r2SCAN+rVV10 predicts that CuCd2InSe4 in I-42m has a theoretical band gap of 0.3 eV. When CuCd2InSe4 (alloy, F-43m) is measured, the band gap is 1.05 eV.